First-principles data

vdW-DF-C09 run on alpha-AlLiO2 (No. 166), uniaxial strain ∥ [1-100]: +0.8% finished: lowest optical phonon at the zone centre (negative if imaginary) = 262.2 cm⁻¹
PBE run on AlGa5N6 (No. 146), +1.6% [0001] uniaxial strain, lateral dimensions fixed finished: theoretical band gap = 1.92 eV
r2SCAN run on ordered Sn0.5Ge0.5Se2 (No. 82) finished: formation energy = -0.35 eV per atom
r2SCAN run on RuNiGe2 (Pmn21), -3% biaxial strain in the (010) plane, other dimensions held finished: energy relative to the unstrained cell = 32.99 meV/atom, mean in-plane stress, positive in tension = -13.08 GPa
PBE+U run on Li4Mn5Sb3O16 (Cm) finished: largest spin moment on one atom = 4.610 μB
PBEsol run on Al2HfMgO6 (No. 123), under 6 GPa finished: theoretical band gap = 2.25 eV
PBE run on ferroelectric LiNbO3, uniaxial strain ∥ [11-20]: +2.4% finished: volume = 11.0 Å³ per atom; vs observed: unstrained LiNbO3 (R3c): volume 10.62 Å³/atom (diffraction)
vdW-DF-C09 run on ClNi3PSn2 (No. 160), uniaxial strain ∥ [11-20]: -1% finished: density of states within about 0.2 eV of the Fermi level = 0.506 states/eV per atom
PBE run on MoHf2C3 (P63mc), +4.5% uniaxial strain along [11-20] finished: density of states within about 0.4 eV of the Fermi level = 0.636 states/eV per atom
PET-OMAD-S (machine-learned potential) run on ordered Ta0.5Nb0.5P (No. 44), (001)-plane biaxial strain: +3% finished: energy relative to the unstrained cell = 29.24 meV/atom, mean in-plane stress, positive in tension = 10.00 GPa
PBEsol run on BC2N (P2221), -1% uniaxial strain along [001] (remark: without LO-TO splitting) finished: highest zone-center phonon = 1250 cm⁻¹
PBEsol run on gray As (R-3m) finished: volume = 20.9 Å³ per atom; vs observed: volume 21.33 Å³/atom (78 K, diffraction)
EAM (force field) run on PtCu (Amm2) finished: volume = 13.2 Å³ per atom
r2SCAN run on PtRu (No. 123) finished: lowest optical phonon at the zone centre (negative if imaginary) = 157.1 cm⁻¹
rev-vdW-DF2 run on CrTaTe4 (No. 10) finished: theoretical band gap = 0.00 eV
MACE-MPA-0 (machine-learned potential) run on La2CuSi (P4/mmm) finished: volume = 25.0 Å³ per atom
LDA run on BaHf2O6Sr (No. 123) finished: theoretical smallest direct gap = 3.713 eV
LDA run on Al8Cu3Rh (No. 5), (001)-plane biaxial strain: +2.4% finished: theoretical band gap = 0.00 eV
PBE run on perovskite BaO3Sn finished: volume = 14.7 Å³ per atom; vs observed: volume 13.87 Å³/atom (diffraction)
PBEsol run on HfZr3S8 (Amm2) finished: hole mass (harmonic mean over directions) = 0.362 m_e
PBEsol run on O2Ru (No. 136), uniaxial strain ∥ [001]: +1% finished: lattice constant a = 4.450 Å, lattice constant c = 3.123 Å, density = 7.147 g/cm³, mean distance to the nearest neighbour = 1.932 Å, shortest distance from O to its first shell of neighbours = 1.932 Å, longest distance from O to its first shell of neighbours = 1.978 Å; vs observed: unstrained O2Ru (C4 (rutile) type, P42/mnm): a = 4.52, c = 3.12 Å; unstrained O2Ru (tetragonal, P42/mnm): density 6.97 g/cm³ (relative density)
PBEsol run on ordered Ga0.5Al0.5N (No. 156), uniaxial strain ∥ [0001]: -1% finished: volume = 10.9 Å³ per atom
HSE06@PBE run on AlB2P2Sb (No. 156) finished: theoretical smallest direct gap = 1.271 eV
MACE-MPA-0 (machine-learned potential) run on WC-type CMo (remark: without LO-TO splitting) finished: highest zone-center phonon = 506 cm⁻¹
r2SCAN run on B8OsRh3 (No. 38) finished: volume = 9.2 Å³ per atom
EAM (force field) run on Ag2AlCu2 (No. 160), (0001)-plane biaxial strain: +1.6% finished: volume = 15.4 Å³ per atom
PBEsol run on ordered MnS0.5Te0.5 (No. 8) finished: formation energy = -0.26 eV per atom
LDA run on Se6Sn2Zr, 2D sheet finished: electron affinity = 5.80 eV
r2SCAN run on BiO2TeY (No. 107) finished: hole mass (harmonic mean over directions) = 0.420 m_e
MACE-MPA-0 (machine-learned potential) run on 24R-SiC (R3m), -1.5% biaxial strain in the (0001) plane finished: energy relative to the unstrained cell = 8.625 meV/atom, mean in-plane stress, positive in tension = -8.917 GPa
PBE run on ordered W0.75Mo0.25O3 (No. 148), (11-20)-plane biaxial strain: -1% finished: lattice constant c = 6.568 Å, density = 6.334 g/cm³, mean distance to the nearest neighbour = 1.912 Å, shortest distance from O to its first shell of neighbours = 1.908 Å, longest distance from O to its first shell of neighbours = 1.919 Å, strain normal to the (11-20) plane = -0.112 %
GW (G0W0@PBE) run on ordered Hf0.5Ti0.5S2 (No. 7) finished: theoretical band gap = 1.29 eV